{"formula": "KAl(SeO₄)₂", "sg": "#147", "xc": "DFT (r2SCAN)", "theoretical bandgap energy [eV]": 4.53}
{"formula": "YScHf₂N₄", "sg": "#74", "xc": "hybrid DFT (HSE06)", "theoretical bandgap energy [eV]": 0.00}
{"formula": "Rb₂CdVCl₆", "sg": "#225", "xc": "hybrid DFT (HSE06)", "theoretical bandgap energy [eV]": 2.94}
{"formula": "Ti4CuAl3", "sg": "Pmma", "xc": "DFT (r2SCAN)", "theoretical bandgap energy [eV]": 0.00}
{"formula": "Tl₂ThSe₃", "sg": "#12", "xc": "hybrid DFT (HSE06)", "theoretical bandgap energy [eV]": 2.35}
{"formula": "Ba₂PdAmO₆", "sg": "#225", "xc": "hybrid DFT (HSE06)", "theoretical bandgap energy [eV]": 1.12}
{"formula": "Ba₃BiAs", "sg": "#14", "xc": "hybrid DFT (HSE06)", "theoretical bandgap energy [eV]": 0.99}
{"formula": "As₂S₃ (arsenic trisulfide)", "sg": "#12", "xc": "hybrid DFT (HSE06)", "theoretical bandgap energy [eV]": 1.43, "measured": "As2S3 (amorphous): optical gap = 2.32 eV (298 K, Tauc gap)"}
{"formula": "K₄MnMo₄O₁₅", "sg": "#147", "xc": "hybrid DFT (HSE06)", "theoretical bandgap energy [eV]": 4.04}
{"formula": "NbRhGa", "sg": "#189", "xc": "DFT (r2SCAN)", "theoretical bandgap energy [eV]": 0.00}
{"formula": "RbNa2Au3P2", "sg": "R-3m", "xc": "DFT (r2SCAN)", "theoretical bandgap energy [eV]": 0.62}
{"formula": "Cs3Rb3MgF8", "sg": "R-3m", "xc": "hybrid DFT (HSE06)", "theoretical bandgap energy [eV]": 6.32}
{"formula": "YSc₂PtGa₃Ge₂", "sg": "#38", "xc": "DFT (r2SCAN)", "theoretical bandgap energy [eV]": 0.00}
{"formula": "Sr₂FeO₄", "sg": "#14", "xc": "r2SCAN+U", "theoretical bandgap energy [eV]": 1.13}
{"formula": "CuMnCl₅", "sg": "#15", "xc": "r2SCAN+U+rVV10", "theoretical bandgap energy [eV]": 0.06}
{"formula": "K₂SrUTe₄", "sg": "#10", "xc": "hybrid DFT (HSE06)", "theoretical bandgap energy [eV]": 1.54}
{"formula": "EuGa₂O(BO₃)₂", "sg": "#5", "xc": "hybrid DFT (HSE06)", "theoretical bandgap energy [eV]": 2.03}
{"formula": "SrCa₂PbS₄", "sg": "#74", "xc": "hybrid DFT (HSE06)", "theoretical bandgap energy [eV]": 3.19}
{"formula": "CaFeNiAs₂", "sg": "#119", "xc": "hybrid DFT (HSE06)", "theoretical bandgap energy [eV]": 0.00}
{"formula": "K₂Yb₂BiP", "sg": "#99", "xc": "r2SCAN+rVV10", "theoretical bandgap energy [eV]": 0.10}
{"formula": "TeO₂ (tellurium dioxide)", "sg": "#15", "xc": "GW (G₀W₀@r2SCAN)", "theoretical bandgap energy [eV]": 4.28, "measured": "TeO2 (P41212): band gap = 3.58 eV (powder, 295 K, diffuse reflectance)"}
{"formula": "Li2EuGeSeS3", "sg": "Cm", "xc": "hybrid DFT (HSE06)", "theoretical bandgap energy [eV]": 2.07}
{"formula": "UAsSe", "sg": "#129", "xc": "hybrid DFT (HSE06)", "theoretical bandgap energy [eV]": 0.00, "measured": "band gap = 0 eV (PbFCl type, metallic, no gap)"}
{"formula": "La₂Cu₂Si", "sg": "#65", "xc": "DFT (r2SCAN)", "theoretical bandgap energy [eV]": 0.00}